Crystal & Space group & Case & observed & Method & Average volume per atom [Å³ per atom] \\
\hline
Mg2TiGeO6 & R3 & - & - & SevenNet-l3i5 (machine-learned potential) & 10.3 \\
Mo6SnS8 & R-3 & -0.8% biaxial strain in the (10-10) plane & unstrained Mo6SnS8 (R-3): volume = 18.39 Å³/atom (diffraction) & SevenNet-0 (machine-learned potential) & 18.8 \\
lonsdaleite (C) & P63/mmc & at 4 GPa & C (P63/mmc) at ambient pressure: volume = 5.56 Å³/atom (diffraction) & GFN1-xTB (tight binding) & 5.5 \\
rhombohedral Hg2PBr & R3m & - & - & PBE+D3(BJ) & 29.8 \\
monoclinic ordered Mg0.25Zn0.75O & Cm & - & - & PBE+D3 & 12.3 \\
CoNiGe4 & P4/nmm & - & - & MACE-MPA-0 (machine-learned potential) & 15.6 \\
trigonal CdHgZnS3 & P3m1 & - & - & r²SCAN & 23.6 \\
cubic TiPdAgIn & F-43m & at 4 GPa & - & GGA-PBEsol & 16.3 \\
cubic PbVS3 & Pm-3m & - & - & PET-OMAD-S (machine-learned potential) & 19.3 \\
orthorhombic MnV2Cr3C8 & Pmm2 & - & - & GGA-PBE & 9.5 \\
orthorhombic ordered PtGe0.5Si0.5 & Pmc21 & -1.5% biaxial strain in the (001) plane & - & GGA-PBE & 15.9 \\
HfZrTiSe6 & P3m1 & - & - & MACE-MPA-0 (machine-learned potential) & 21.4 \\
YSbI6 & R3 & - & - & PBE+D3(BJ) & 40.9 \\
orthorhombic MnFe3 & Pmm2 & - & - & GGA-PBE & 10.4 \\
1T-TiTe2 & - & -0.8% biaxial strain in the (0001) plane & unstrained TiTe2 (P-3m1): volume = 26.76 Å³/atom (diffraction) & r2SCAN+D3(BJ) & 26.7 \\
hexagonal Cd3SeTe2 & P-6m2 & - & - & MACE-MPA-0 (machine-learned potential) & 27.4 \\